Calculated properties

rhombohedral Bi2Se3 (R-3m, no. 166), two-dimensional crystal, 1 ML | r²SCAN+D3(BJ) | cleavage energy Ecl 0.31 J/m2
matlockite-type BaFCl, (100) facet, thickness t = 4.4 Å | DFT-PBE | surface energy per unit area 0.28 J/m2
hcp Cu (P63/mmc, no. 194), (0001) facet, thickness t = 6.2 Å | DFT-PBE (remark: doubtful) | density of electronic states g(E) within roughly 0.2 eV on either side of the Fermi level 0.356 states/eV per atom
TaNbC2 (P-6m2), (11-20) surface, 7.6 Å film | DFT-PBE | surface energy per unit area 2.41 J/m2
NaSi2N3 (Cmc21, no. 36) | DFT-PBEsol | cell parameter a 9.493 Å | unit cell dimension b 5.503 Å | lattice constant c 4.882 Å | calculated density 3.156 g cm⁻³ | nearest-neighbor distance averaged over all atoms 1.831 Å | average bond length from Na to its 5 closest atoms 2.470 Å; vs measured: a = 9.468, b = 5.502, c = 4.878 Å (293 K, powder X-ray diffraction, on the paper's own axes)
PtNiSi2 (Pmn21), (100) surface, 10.5 Å film | DFT (r2SCAN) | theoretical bandgap 0.00 eV
VSe2 (P-3m1) | vdW-DF-cx (remark: not the ground state) | magnetic moment 0.16 μB per atom
NbTaN (P31m, no. 157), neutral nitrogen vacancy (VN) (site 2 of 2), supercell size: 27 atoms | WC | density of electronic states g(E) within roughly 0.4 eV on either side of the Fermi level 0.468 states/eV per atom
C14 Cr2Hf, (10-10) facet, thickness t = 8.6 Å | DFT (r2SCAN) | theoretical bandgap 0.00 eV
Al3In5N4P4 (Cm) | SevenNet-l3i5 (machine-learned potential) | cell volume per atom 18.6 Å^3/atom
Sn3CuO4 (Pmm2, no. 25), two-dimensional crystal, 1 ML | PBE+D3(BJ) | cleavage energy Ecl 0.42 J/m2
Zr2Hf2S4TeSe3, two-dimensional crystal | AM05 (remark: doubtful: it includes the strain energy of another functional's geometry) | formation enthalpy -1.41 eV/atom
NiMn3Te4 (P2/m, no. 10), antimony incorporated on the tellurium sublattice (SbTe) (next to 5 Mn and 1 Ni), Sb doping level: 6.25% | DFT-PBE | density of electronic states g(E) within roughly 0.4 eV on either side of the Fermi level 0.686 states/eV per atom | spin polarization ratio near the Fermi energy -8.72 % | net μ_spin per cell 43.37 Bohr magnetons | maximum local spin moment 3.809 Bohr magnetons
WMo3N4 (P-6m2), C substituting for N (next to 3 Mo and 3 W), 1 in 16 | PET-MAD-S 1.6 (machine-learned potential) | substitution energy 0.42 eV
Ge2SiN4 (Cc), neutral Ge vacancy (site 2 of 2), 28-atom cell | DFT-PBE | theoretical largest energy gap near the Fermi level 1.566 eV | theoretical gap between the highest occupied and lowest unoccupied levels 0.000 eV
ZrNi, (010) film, about 10 Å thick, with Ti for the outermost Zr | DFT-PBE | density of electronic states g(E) within roughly 0.2 eV on either side of the Fermi level 1.238 states/eV per atom